Calculated properties

AgAl3Te5 [#1] by r²SCAN => volume per atom 32 Å³ per atom
LuOF [P4/nmm] by r²SCAN => volume per atom 11 Å³ per atom
Tl3BO3 [#176] by HSE06 => volume per atom 21 Å³ per atom [lab value: volume 20.09 Å³/atom (diffraction)]
Ca(OH)2 [#29] by r²SCAN+D3 => volume per atom 9 Å³ per atom [lab value: Ca(OH)2 (P-3m1): volume 10.96 Å³/atom (298 K, diffraction)]
Sr4Ni11O25 [#2] by r²SCAN+rVV10 => volume per atom 11 Å³ per atom
BaSb [P63/mmc] by r²SCAN+rVV10 => volume per atom 42 Å³ per atom
W3MnB4 [Pmm2] by r²SCAN => volume per atom 10 Å³ per atom
TiCoAuIn [#129] by r²SCAN => volume per atom 16 Å³ per atom